Simulation summary

monoclinic ordered Ge0.5Si0.5O2 (Cc) by r²SCAN => crystal density 3.110 g cm⁻³, average nearest-neighbor distance 1.632 Å, lattice parameter along the a axis 9.083 Å, unit-cell edge length b 4.840 Å, c-axis length 8.787 Å, conventional unit-cell parameter β 114.4 deg
tetragonal CuPt2Co6Fe5 (P4mm) by PET-OMat-S (machine-learned potential) => C44 119.6 GPa
rhombohedral GaSbSTe2 (R3m) by PBE+D3(BJ) => ΔHf -0.2 eV atom⁻¹
trigonal Ga2InB3N6 (P3m1) by vdW-DF2 => orientationally averaged effective hole mass (harmonic average) 1.021 m₀
rhombohedral ReSeTe (R3m) by PBE+D3(BJ) => electronic DOS in a window of about ±0.2 eV centered on the Fermi energy 0.771 states/eV per atom, mean Fermi speed 3.214 10⁵ m/s
NbSnReWS8 (Pmm2) by PBE+D3(BJ) => volume 19 Å³ per atom
rhombohedral SnLi8O6 (R-3), -1% (10-10) biaxial strain by GGA-PBEsol (remark: doubtful) => orientationally averaged effective hole mass (harmonic average) 2.034 m₀
rhombohedral ordered Ga0.5In0.5As0.5Sb0.5 (R3m), +1.5% [0001] uniaxial strain by SevenNet-0 (machine-learned potential) => lowest zone-center optical phonon frequency (negative if imaginary) 50.29 cm^-1
Mg2SiSe6S, two-dimensional structure, isotropic in-plane strain of +1.5% by PW91 (remark: doubtful: the cells may differ in a second way, such as a distortion that only some of them made, so their differences needn't come from the stated change) => calculated direct gap Eg,dir 1.037 eV
monoclinic K2H2OS (Pm) by GGA-PBEsol => ΔHf -1.1 eV atom⁻¹
tetragonal Al2O2Se (I4/mmm) by LDA => lowest zone-center optical phonon frequency (negative if imaginary) -92.73 cm^-1
orthorhombic NiCo4Mn3 (Amm2) by SevenNet-l3i5 (machine-learned potential) => volume 11 Å³ per atom
trigonal Pb3C2Ge (P3m1) by r²SCAN => electronic DOS in a window of about ±0.2 eV centered on the Fermi energy 0.227 states/eV per atom
cubic AlP, at the lattice parameters of GaP by GW (G0W0@LDA) => calculated band-gap energy 2.4 eV [experiment: unstrained AlP (F-43m): band gap = 2.45 eV (300 K, indirect absorption edge)]
HfRh3 (Pm-3m) by PET-OMat-S (machine-learned potential) => volume 15 Å³ per atom [experiment: volume = 14.96 Å³/atom (diffraction)]
Sr2InSbS6 (Pmm2) by PET-OMat-S (machine-learned potential) => ΔHf -0.9 eV atom⁻¹
CaF2-type CoSi2, -2% (001) biaxial strain by LDA => electronic DOS in a window of about ±0.2 eV centered on the Fermi energy 0.328 states/eV per atom, mean Fermi speed 7.660 10⁵ m/s, energy difference ΔE with respect to the unstrained lattice 7.892 meV per atom, mean in-plane normal stress in the tension-positive convention -5.031 GPa
Mn3Fe4Co (C2/m), +2% uniaxial strain along [100] by GGA-PBE => magnetization M 1.7 μB/atom
LiMnRhO4 (Imma), +2% uniaxial strain along [100], other dimensions held by GGA-PBEsol => average nearest-neighbor distance 1.936 Å, minimum first-shell distance around Mn 1.898 Å, distance from Mn to its farthest first-shell neighbor 1.936 Å
tetragonal MnYSi (P4/nmm) by GGA-PBEsol => volume 18 Å³ per atom
tetragonal Ni3Co3Fe2 (P-4m2), -0.5% (001) biaxial strain by LDA => volume 10 Å³ per atom
monoclinic Sn2Si4CGe5 (Cm) by r²SCAN => lattice parameter along the a axis 20.52 Å, unit-cell edge length b 3.881 Å, c-axis length 6.845 Å, crystal density 4.681 g cm⁻³, average nearest-neighbor distance 2.315 Å, conventional unit-cell parameter β 109.4 deg
tetragonal BiCuO2 (P4mm), at 8 GPa by MACE-MPA-0 (machine-learned potential) => volume 13 Å³ per atom
orthorhombic Cu2SrO3 (Cmmm), -1% (001) biaxial strain by SevenNet-l3i5 (machine-learned potential) => volume 13 Å³ per atom
Nb3Ru3SnGeSi2 (Pm) by PET-OMat-S (machine-learned potential) => bulk modulus K 157 GPa
rhombohedral IrCo3Si4 (R3) by GFN1-xTB (tight binding) (remark: without LO-TO splitting) => top zone-centre optical mode 387 cm^-1
tausonite (TiSrO3) by GGA-PBEsol => VRH Poisson's ratio 0.238, polycrystalline P-wave velocity 8.137 km/s, aggregate shear-wave velocity VS 4.773 km/s, θD from elastic constants 691.5 K [experiment: Poisson's ratio = 0.232 (bulk), longitudinal speed of sound = 8.03 km/s (perovskite, isotropic aggregate), transverse speed of sound = 4.778 km/s (perovskite, cubic, 298 K, Hill average of single-crystal constants, ultrasonic pulse), Debye temperature = 433 K (oxygen-deficient, n-type)]
Sr2PbTiO6 (I4/m) by LAK (remark: doubtful: it includes the strain energy of another functional's geometry) => energy difference ΔE with respect to the P4/mmm phase -50.74 meV per atom
trigonal Sn2Ni2K2O7 (P-31m) by PBE+U => volume 14 Å³ per atom
cubic MnLa3Br3 (Pm-3m), AFM, alternating (110) planes by GGA-PBE => volume 32 Å³ per atom
orthorhombic CrW2O9 (Cmmm) by SevenNet-0 (machine-learned potential) (remark: without LO-TO splitting) => top zone-centre optical mode 844 cm^-1
MoWTe4, sheet, -1.5% biaxial strain in its plane by HSE06@PBE => calculated band-gap energy 1.6 eV